Calculated properties

Measurements on Fe0.6Ni0.4 (alloy, Fm-3m) find a saturation moment per atom of 1.673 μB (5 K, SQUID magnetometry). We ran r2SCAN on Ni2Fe3 (P4/mmm, no. 123) and found that its net spin moment is 1.95 Bohr magnetons per atom.
We ran r2SCAN on the (10-2) surface of RhSi (P21/c) and found that its surface energy σ is 1.46 J m-2.
We ran RPA on RPBE's orbitals, for r2SCAN+rVV10's lowest face on ZrBa2Se2S2 (I4/mmm, no. 139) and found that its surface energy in the random phase approximation is 0.41 J m-2.
When Hf2CN (R-3m, no. 166) is calculated with PBEsol, the formation enthalpy is -1.50 eV per atom.
We ran PBEsol on Hg3Li (P6_3/mmc, no. 194) and found that its density ρ is 12.52 g/cm^3, its signed distance to the hull of all other phases (positive above) is -9 meV atom⁻¹ and its electronic DOS g(EF) is 0.27 per eV per atom.
We ran r2SCAN+rVV10 on Bi4TeS5 (C2/m) and found that its density ρ is 6.31 g/cm^3, its signed distance to the hull of all other phases (positive above) is 134 meV atom⁻¹ and its atomisation energy per atom is 3.10 eV per atom.
When interstitial Ag in In3GaO6 (R-3) is calculated with the study of a defect (r2SCAN, against HSE06's band edges), the mid-gap defect formation energy in the most favourable chemical-potential limit is 2.71 eV and the ΔEf of the interstitial (EF at mid-gap, μ of the pure element) is 2.71 eV.
As measured, PuSi2 (I41/amd) has a volume of 17.99 Å³/atom (diffraction). When plutonium disilicide (PuSi2) (P6/mmm, no. 191) is calculated with r2SCAN, the average volume per atom is 18.8 Å³/atom.
When Ag2GeS3 (Cmc21) is measured, the band gap is 1.98 eV (optical absorption edge). We ran DD-RSH-CAM with spin-orbit coupling on Ag2GeS3 (P21/c) and found that its calculated Eg is 2.54 eV.
We ran r2SCAN+U on V3Ti5Li4O16 (Cm, no. 8) and found that its density ρ is 3.95 g/cm^3 and its signed distance to the hull of all other phases (positive above) is 16 meV atom⁻¹.
When wadsleyite (magnesium orthosilicate) (Imma, no. 74) (element: O) is calculated with r2SCAN, initial state alone, the average O 1s binding energy in the initial-state approximation is 526.29 eV and the maximum O 1s BE difference between sites (initial-state estimate) is 2.43 eV.
We ran HSE06 on BiSnZnAs (Cc, no. 9) and found that its calculated direct gap Eg^dir is 0.14 eV.